Crystal	Symmetry	experimental value	Method	Mean atomic volume [Å3/atom]
orthorhombic Be2SiS2Br4	Ibam, no. 72	-	r2SCAN	28.0
Cs9Pd5C5	R-3	-	r2SCAN	30.4
trigonal InHf2B3	P-3m1, no. 164	-	r2SCAN	13.0
triclinic YSb3Si4As16Te12	P1, no. 1	-	r2SCAN	32.8
KScZr2N4	R-3m	-	PBEsol	13.2
tetragonal BVO	I4_1/acd, no. 142	BiVO4 (Pbcn): volume 13.44 Å³/atom (diffraction)	r2SCAN	14.2
cubic hafnia	Pa-3, no. 205	HfO2 (P21/c): volume 11.53 Å³/atom (diffraction)	r2SCAN	11.4
Cd2GeSiP4	I-4	-	r2SCAN	21.8
Rb2NaGdH6	Fm-3m	-	HSE06	19.0
YMn11Ge11O33(BO3)	P1	-	HSE06	12.0
chalcopyrite GaAs0.5P0.5	I-42d, no. 122	-	r2SCAN	21.5
monoclinic V4Mn3Ni3O16	C2, no. 5	-	r2SCAN+U	11.3
orthorhombic Sr5CsN10	Cmmm, no. 65	-	r2SCAN+rVV10	18.1
tetragonal WHgBa2O6	I4/m, no. 87	-	r2SCAN	15.1
Ti7Nb2Si2C8	P-3m1	-	r2SCAN	11.3
tetragonal AuCr2B2	I-4m2, no. 119	-	r2SCAN	10.4
monoclinic germanium monosulfide	P2_1/m, no. 11	GeS (Pnma): volume 20.54 Å³/atom (diffraction)	r2SCAN+rVV10	20.9
tetragonal spinel copper chromite	-	volume 10.13 Å³/atom (295 K, diffraction)	r2SCAN+U	10.2
orthorhombic Pb6Cu6Nb9O	Immm, no. 71	-	r2SCAN+U	19.4
WBSe3	R3m	-	HSE06+D3	17.5
cubic Zn2Ni20MoB6	Fm-3m, no. 225	-	r2SCAN	9.8
Ru2ZrGa	P4/mmm	-	r2SCAN	15.3
orthorhombic Mn2LuSiN	Cmcm, no. 63	-	r2SCAN	13.7
trigonal Ac2KSbTe2	P-3m1, no. 164	-	r2SCAN+rVV10	40.1
monoclinic NbSbO4	Cc, no. 9	NbSbO4 (Pna21): volume 13.47 Å³/atom (diffraction)	r2SCAN	13.7
orthorhombic Sn2Ta	Fddd, no. 70	volume 22.04 Å³/atom (diffraction)	r2SCAN	22.4
cubic Pd7Se4	P-43m, no. 215	-	r2SCAN	18.8
hexagonal Ir3Rh3GeAs3	P-6m2, no. 187	-	r2SCAN	16.6
tetragonal SnIrTa	P4_2/mmc, no. 131	-	r2SCAN	19.9
monoclinic GaCu2S3	Cc, no. 9	-	r2SCAN	18.2
CaRhSn2	Cmcm	-	r2SCAN	22.2
V2O3(SO4)2	R32	V2O3(SO4)2 (P21/c): volume 13.47 Å³/atom (diffraction)	r2SCAN+rVV10	11.5